Simulation summary

compound & space group & case & method & remark & result & experiment \\
\hline
Sc$_2$Nb$_2$AuAg & P1 & chemically ordered, P1 & PBE & - & density of states within about 0.4 eV of the Fermi level 0.799 states/eV per atom; energy relative to the Cm order -3.849 meV/atom & - \\
MgHgW$_2$O$_8$ & P2 & - & SevenNet-0 (machine-learned potential) & - & volume 12.7 Å³/atom & - \\
WRu2 & Fd-3m & on the lattice of TaRu2 & RPBE & - & calculated band gap 0.00 eV & - \\
Cd2LaTaN4 & I-4m2 & on the lattice of Ca2LaTaN4 & PBEsol & - & mean distance to the nearest neighbour 2.238 Å; mean distance from the Cd site to its first shell of neighbours 2.413 Å & - \\
GaB3N2As2 & R3m & - & rev-vdW-DF2 & - & volume 11.5 Å³/atom & - \\
hexagonal La2O3 & P-3m1 & - & GW (G₀W₀@PBE) & - & calculated band gap 5.66 eV & band gap 6.0 eV (approximate) \\
ordered PbSn$_{0.5}$Ge$_{0.5}$ & P-4m2 & -3% [110] uniaxial strain & PBEsol & - & density of states within about 0.2 eV of the Fermi level 0.202 states/eV per atom; mean Fermi velocity 6.881 10⁵ m/s; energy relative to the unstrained cell 2.188 meV/atom; uniaxial stress, positive in tension -0.726 GPa & - \\
HfZrNbN$_3$ & Imm2 & under biaxial strain of +2.25% in the (100) plane, other dimensions fixed & MS2 & - & density of states within about 0.2 eV of the Fermi level 0.352 states/eV per atom & - \\
Pb$_2$ZrNbO$_6$ & I4mm & - & LAK & - & formation energy -2.54 eV/atom & - \\
PbZrN$_2$ & P4/nmm & - & r2SCAN & - & volume 16.4 Å³/atom & - \\
Ga$_5$AlN$_4$P$_2$ & P3m1 & biaxial ε$_∥$ = -4.5%, (0001) plane & PBE & - & density of states within about 0.4 eV of the Fermi level 0.122 states/eV per atom; energy relative to the unstrained cell 48.44 meV/atom; mean in-plane stress, positive in tension -12.69 GPa & - \\
wurtzite cadmium telluride & - & biaxial ε$_∥$ = -2%, (0001) plane & PBE & - & strain normal to the (0001) plane 1.504 % & - \\
rock-salt titanium nitride & Fm-3m & under biaxial strain of +3% in the (110) plane, other dimensions fixed & LDA & - & mean distance to the nearest neighbour 2.120 Å; shortest distance from N to its first shell of neighbours 2.120 Å; longest distance from N to its first shell of neighbours 2.151 Å & - \\
Ru4Mn & R-3m & at 4.5 GPa & PBE & - & lattice constant a 2.662 Å; lattice constant c 32.24 Å; density 11.57 g/cm³; mean distance to the nearest neighbour 2.603 Å; mean distance from the Ru site to its 12 nearest neighbours 2.661 Å & - \\
PbCd$_2$I$_6$ & R3m & - & r2SCAN+D3(BJ) & - & mean electron effective mass 0.45 m_e & - \\
ordered PtGe$_{0.5}$Si$_{0.5}$ & Pmma & biaxial ε$_∥$ = -1%, (001) plane & PBE & doubtful & density of states within about 0.2 eV of the Fermi level 0.169 states/eV per atom & - \\
Hf3ZrO8 & P-42m & -2% uniaxial strain along [001] & PBEsol & - & mean transverse strain 0.239 % & - \\
LaB$_2$C$_2$ & P4/mbm & under biaxial strain of +2% in the (001) plane, other dimensions fixed & PBEsol & - & calculated band gap 0.00 eV & - \\
SnPbSe$_2$ & P4/nmm & - & PBE0 & doubtful: the step to a band edge, which was taken from another method's bands, may not hold here & calculated smallest direct gap 0.380 eV & - \\
ScAgO$_3$ & Pm-3m & - & MACE-MPA-0 (machine-learned potential) & - & bulk modulus 140 GPa & - \\
Al4PAs2Sb & Pm & - & revPBE & - & hole mass (harmonic mean over directions) 0.286 m_e & - \\
CaF2-type cobalt disilicide & - & biaxial ε$_∥$ = -1.5%, (110) plane & PET-MAD-S 1.6 (machine-learned potential) & - & volume 12.2 Å³/atom & unstrained CoSi2 (Fm-3m): volume 12.87 Å³/atom (diffraction) \\
ScInGa$_2$O$_6$ & R3 & biaxial ε$_∥$ = -0.75%, (0001) plane & r2SCAN & - & mean electron effective mass 0.31 m_e & - \\
HfZrRe2Si2 & Amm2 & - & r2SCAN & doubtful: it includes the strain energy of another functional's geometry & formation energy -0.85 eV/atom & - \\